DFT results

- chalcopyrite ZnSnP₂ in I4̄2d, no. 122: DFT (r2SCAN) V/N 22.6 A^3/atom
- YNiAl in P6̄2m, no. 189: DFT (r2SCAN) V/N 18.0 A^3/atom
- PtZn₂Ga in P6₃/mmc, no. 194: PET-OMat-S (machine-learned potential) V/N 16.2 A^3/atom
- KNi₂Se₂ in I4/mmm, no. 139, under 4 GPa: DFT (PBEsol) V/N 17.8 A^3/atom; vs expt.: KNi2Se2 (I4/mmm) at ambient pressure: volume = 20.49 Å³/atom (300 K, diffraction)
- MgTiZr₂C in P4/mmm, no. 123: DFT (PBEsol) V/N 17.6 A^3/atom
- BaLaAgS3 in Cmcm, +3% uniaxial strain along [001]: DFT (PBEsol) V/N 25.5 A^3/atom
- NOIF₄ in I4cm, no. 108, under 3 GPa: PET-OMAD-S+D3(BJ) (machine-learned potential) V/N 14.2 A^3/atom
- In₂GaAsSb₂ in P3m1, no. 156, +1.5% equibiaxial strain in (0001): SG4 V/N 31.0 A^3/atom
- Ni₂Ga₂Sn in P3̄m1, no. 164: r2SCAN+rVV10 V/N 15.0 A^3/atom
- TbAgTe₂ in P4̄2₁m, no. 113, under 1 GPa: DFT (PBEsol) V/N 27.9 A^3/atom
- Lu₂Al₂GaN₅ in R3̄m, no. 166, -3.6% [11̄00] uniaxial strain: DFT (r2SCAN) V/N 10.4 A^3/atom
- Pt₂CuAl in Fm3̄m, no. 225: HISS V/N 13.7 A^3/atom
- ordered In₀.₅Ga₀.₅Se in R3m, no. 160: DFT (LDA) V/N 25.9 A^3/atom
- PbSnSSe in R3m, no. 160, +2.4% equibiaxial strain in (0001): DFT (PBEsol) V/N 26.5 A^3/atom
- Au4PdIn in C2/m: SOGGA V/N 16.8 A^3/atom
- ordered MgSe₀.₅Te₀.₅ in P4/mmm, no. 123: DFT (PBEsol) V/N 23.1 A^3/atom
- rock-salt BaTe in Fm3̄m, no. 225: DFT (PBEsol) V/N 41.8 A^3/atom; vs expt.: volume = 42.62 Å³/atom (diffraction)
- K6B2Sb3As in P1: DFT (r2SCAN) V/N 35.6 A^3/atom
- VMoPtNi in Pmmm, no. 47: SCAN V/N 13.2 A^3/atom
- Mg₆SiO₈ in Fm3̄m, no. 225: PET-OMat-S (machine-learned potential) V/N 9.9 A^3/atom
- ordered HgS₀.₅Te₀.₅ in P4̄m2, no. 115: CHGNet 0.3.0 (machine-learned potential) V/N 31.6 A^3/atom
- ZrSn₂S₄Se₂ in P3m1, no. 156, +1.5% [112̄0] uniaxial strain: rVV10 V/N 24.6 A^3/atom
- Pd₂AgSb in Fm3̄m, no. 225: HISS V/N 16.9 A^3/atom
- Au₃Cu in P4/mmm, no. 123: MACE-MPA-0 (machine-learned potential) V/N 16.6 A^3/atom; vs expt.: Au3Cu (Pm-3m): volume = 15.58 Å³/atom (diffraction)